AlZrTe (space group P4/nmm) was studied in DFT-r2SCAN, where its ⟨γ⟩_Wulff equals 0.53 J m-2, its relative area of the most exposed facet family in the Wulff construction equals 55 %, its flatness of the equilibrium crystal shape equals 3.02, its elongation of the crystal's equilibrium form equals 1, its Wadell sphericity of the Wulff polyhedron equals 0.75 and its E_f of a 5 nm nanoparticle equals -0.564 eV atom⁻¹.
Ti3Os5Ge2 (space group R-3m) was studied in DFT-r2SCAN, where its formation enthalpy equals -0.52 eV atom⁻¹.
TiNbPt3 (space group I4mm) was studied in DFT-PBEsol, where its calculated density equals 15.73 g cm⁻³, its energy above the convex hull of competing phases equals 99 meV per atom and its total DOS at the Fermi energy equals 0.70 per eV per atom.
Cu3Ta4O12 (space group Im-3) was studied in r²SCAN+U, where its formation enthalpy equals -2.51 eV atom⁻¹.
Within DFT-HSE06, Ba2ZrSe2S2 (space group I4/mmm) is found to have a computed energy band gap of 1.19 eV.
As2O5 (space group C2/c) was studied in DFT-r2SCAN, where its calculated density equals 4.79 g cm⁻³, its energy above the convex hull of competing phases equals 80 meV per atom and its cohesion energy equals 3.98 eV atom⁻¹. Experimentally, As2O5 (P212121) has a cohesive energy of 4.0329 eV per atom (0 K). Experimentally, As2O5 (amorphous) has a density of 4.32 g/cm³ (298 K).
ZnHfN2 (space group Pm) was studied in DFT-r2SCAN, where its cell volume per atom equals 12.5 Å³ per atom.
Within r²SCAN+U, SrMnO3 (space group C2221) is found to have a formation enthalpy of -2.55 eV atom⁻¹.
Ca4NiAu7 (space group P1) was studied in DFT-r2SCAN, where its calculated density equals 10.21 g cm⁻³, its energy above the convex hull of competing phases equals 47 meV per atom, its cohesion energy equals 3.76 eV atom⁻¹ and its total DOS at the Fermi energy equals 0.32 per eV per atom.
Within DFT-r2SCAN, the (001) surface of BaAl2C2 (space group I4/mcm) is found to have an ionization potential (IP) of 1.82 eV.
The (10-1) surface of CsGa4O(OH)3F8 (space group Pm) was studied in DFT-r2SCAN, where its specific surface energy equals 0.72 J m-2.
Sr2NiPdB2N2 (space group Pccm) was studied in DFT-r2SCAN, where its cell volume per atom equals 14.0 Å³ per atom.
Within DFT-HSE06, Tl2WO6 (space group P2/c) is found to have a magnetization M of 0.00 μB per atom.
Within r²SCAN+rVV10, TlGeF3 (space group R3m) is found to have a formation enthalpy of -2.12 eV atom⁻¹.
Ba4Zn5As4O3 (space group Pmna) was studied in DFT-HSE06, where its computed minimum direct band gap equals 0.90 eV.
Within DFT-r2SCAN, phenacite-type Li2WO4 is found to have a bulk elastic modulus of 47 GPa.
the NiHf(BO3)2 (01-12) surface (space group R-3) was studied in r²SCAN+U, where its ionization potential (IP) equals 7.95 eV.
the Hf3NiPt2 (103) surface (space group Pnma) (spin-unpolarized) was studied in DFT-r2SCAN, where its vacuum work function equals 3.28 eV.
RbKSc18Zr8O4 (space group Pmm2) was studied in DFT-r2SCAN, where its bulk elastic modulus equals 72 GPa.
Within r²SCAN+U, MnSiO3 (space group C2/c) is found to have a cell volume per atom of 11.6 Å³ per atom. In the lab, MnSiO3 (P-1) shows a volume of 11.60 Å³/atom (diffraction).
Nb5V7O30 (space group P2) was studied in r²SCAN+rVV10, where its bulk elastic modulus equals 50 GPa.
Within DFT-r2SCAN, ZnSc2Se4 (space group Fd-3m) is found to have a formation enthalpy of -1.64 eV atom⁻¹.
Within r²SCAN+rVV10, RbH2S3 (space group P1) is found to have a cell volume per atom of 23.5 Å³ per atom.
Within DFT-r2SCAN, the W3Si (001) surface (space group P4/nmm) is found to have a vacuum work function of 4.45 eV.